At the r²SCAN level, monoclinic Cd2Hg2Se3S in C2 shows a highest zone-centre vibration of the computed cell of 262.0 cm⁻¹ and an energy of mixing from CdHgSe2 and CdHgS2 in the I-42d structure of 2.462 meV/atom. According to TM, CdHg2Se3 in P3m1 has a formation energy of -0.3 eV/atom. At the non-SCC DFTB+LJ (tight binding) level, CH4 in C2/c (at 8 GPa) shows a calculated smallest direct gap of 19.78 eV. At the MN15 level, Na4H2ClBr in P2/m (at 6 GPa) shows a calculated smallest direct gap of 6.715 eV. At the r²SCAN level, trigonal InGa3N3As in P3m1 shows a density of 6.129 g/cm³, a mean distance to the nearest neighbour of 2.042 Å, a lattice constant a of 3.456 Å, a lattice constant c of 11.54 Å and a mean distance from the Ga site to its first shell of neighbours of 2.034 Å. At the rVV10 level, Mg2ScIn in P4/mmm shows a lowest optical phonon at the zone centre (negative if imaginary) of 133.2 cm⁻¹. At the r²SCAN level, InTaF6 in Fm-3m shows a hole mass (harmonic mean over directions) of 1.206 m_e. According to LDA, orthorhombic NaC in Immm has a volume of 16 Å³/atom. Experiment gives it a volume of 18.05 Å³/atom (diffraction). According to r²SCAN, YRhCuZn in F-43m has a formation energy of -0.4 eV/atom. At the r²SCAN level, B19 VPt (+0.8% uniaxial strain along [010]) shows a volume of 14 Å³/atom. As measured, unstrained VPt (P4/mmm) has a volume of 14.08 Å³/atom (diffraction). According to PBEsol, RbSnAs in R3m has a lowest optical phonon at the zone centre (negative if imaginary) of 60.68 cm⁻¹, a mean lattice thermal conductivity at 300 K of 2.849 W/(m K), a lattice thermal conductivity across the c axis at 300 K of 3.214 W/(m K), a lattice thermal conductivity along the c axis at 300 K of 2.118 W/(m K) and a mean lattice thermal conductivity at 300 K with a single isotope of each element of 2.901 W/(m K). At the LDA level, hexagonal MoRhNi in P63/mmc (on the lattice of TaRhNi) shows a density of states within about 0.2 eV of the Fermi level of 1.827 states/eV per atom and a largest spin moment on one atom of 0.000 μB. At the r²SCAN level, monoclinic Ra2AsPH2 in Pm shows a volume of 28 Å³/atom. According to r2SCAN+D4, MgCd3S3Se in P3m1 (at 1 GPa) has a volume of 25 Å³/atom. According to PET-OMat-S (machine-learned potential), hexagonal AlB2N3 in P63mc (-1% biaxial strain in the (0001) plane) has a volume of 7 Å³/atom. At the WC level, rhombohedral CaSb2SnO6 in R3 shows a calculated smallest direct gap of 3.128 eV.